Simulation summary

Crystal; Symmetry; Case; Functional; Remark; Result; lab value
NaInH4; Cmcm; -; PET-OMat-S (machine-learned potential); -; formation energy 0.01 eV per atom; -
SnCd2Te3; Ama2; -; DFT (PBEsol); -; "shear modulus (Hill average) 24.19 GPa; Young's modulus (Hill average) 62.91 GPa; Poisson's ratio (Hill average) 0.300; longitudinal speed of sound in a polycrystal 3.447 km/s; transverse speed of sound in a polycrystal 1.842 km/s; elastic Debye temperature 201.3 K"; -
HfRuIrAl; F4̄3m, No. 216; uniaxially strained by +2% along [111]; MACE-MPA-0 (machine-learned potential); -; "energy relative to the unstrained cell 5.500 meV/atom; uniaxial stress, positive in tension 5.575 GPa"; -
SnV₃CGe₃; P3m1, No. 156; lattice parameters set to SnSi₃CGe₃ values; rMS-RPBEl; doubtful: the cell isn't fully relaxed; net magnetic moment 0.37 μB per atom; -
ordered Hg₀.₂₅Cd₀.₇₅O; Pmmm, No. 47; ε = +3% along [010], all other strain components zero; BEEF-vdW; without LO-TO splitting; highest zone-center phonon frequency 365 cm⁻¹; -
HfNbMo₂N₄; P2/m, No. 10; -; DFT (PBEsol); -; formation energy -0.98 eV per atom; -
Cd₅STe₂Se₂; P1, No. 1; -; r2SCAN meta-GGA; -; mean electron effective mass 0.10 electron masses; -
OsSb₄; C222₁, No. 20; -; DFT-LDA; doubtful: the gap is so narrow that the bands may be inverted; hole mass (harmonic mean over directions) 0.665 m_e; -
Ta₃Nb₄; I4/mmm, No. 139; ε_biax = -0.8% in the (001) plane; HISS+SOC; -; "density of states within about 0.2 eV of the Fermi level 1.115 states/eV per atom; energy relative to the unstrained cell 1.814 meV/atom; mean in-plane stress, positive in tension -1.911 GPa"; -
MgHgZnCdTe4; Cm; -3% biaxial strain in the (010) plane; HSE06 hybrid DFT; -; computed band gap 1.39 eV; -
Sr₂MgAl; R3m, No. 160; -; r2SCAN meta-GGA; -; "density of states within about 0.2 eV of the Fermi level 0.839 states/eV per atom; mean Fermi velocity 3.625 10⁵ m/s; Drude plasma energy (mean over directions) 3.200 eV; Drude plasma energy (in the basal plane) 2.839 eV; Drude plasma energy (along c) 3.820 eV; resistivity times mean free path, ρλ (mean over directions) 20.61 10⁻¹⁶ Ω m²"; -
Li₂CrInO₄; C2/m, No. 12; -; r2SCAN0; -; net magnetic moment 0.00 μB per atom; -
Sr₂Ru; Fm3̄m, No. 225; -; BLYP; -; highest zone-centre vibration of the computed cell 145.2 cm⁻¹; -
BaMgO₂; Pnma, No. 62; -; rigid-ion Morse (force field); -; "shear modulus (Hill average) 36.68 GPa; Young's modulus (Hill average) 95.41 GPa; energy relative to the P4/nmm structure 29.65 meV/atom; Poisson's ratio (Hill average) 0.300; longitudinal speed of sound in a polycrystal 5.024 km/s; transverse speed of sound in a polycrystal 2.683 km/s"; -
Co₄Pd; Immm, No. 71; -; r2SCAN meta-GGA; -; lowest optical phonon at the zone centre (negative if imaginary) 115.3 cm⁻¹; -
InBr₃; C2/m, No. 12; -; rVV10; -; volume 31.6 Å³ per atom; volume 30.33 Å³/atom (diffraction)